Simulation summary

compound	symmetry	system	experimental value	method	remark	result
tetragonal Pb$_{5}$Se$_{2}$Te$_{3}$ (100)	No. 139	film thickness 8.9 Å	-	PET-OMat-S (machine-learned potential)	-	surface energy 0.18 J/m2
hexagonal InZr$_{4}$C$_{2}$Se	No. 187	$\mathrm{Vac_{Zr}}^{×}$ center (site 1 of 2), 32-atom supercell	-	MGGAC	-	DOS within ~0.4 eV of E$_{F}$ 0.301 states/eV per atom
CuAu-I-type MnPt	-	-	ordered moment = 4.3 μB (powder, for Mn, 295 K, neutron diffraction)	r2SCAN meta-GGA	doubtful: the run may have ended in a false, metastable or unconverged electronic or spin state	DOS within ~0.4 eV of E$_{F}$ 0.345 states/eV per atom; largest on-site spin moment 4.032 μB
rhombohedral CrTlC$_{2}$O$_{6}$	No. 148	$\mathrm{Cr_{i}}^{×}$ center, 30-atom supercell	-	r2SCAN meta-GGA	-	total spin moment per cell 15 μB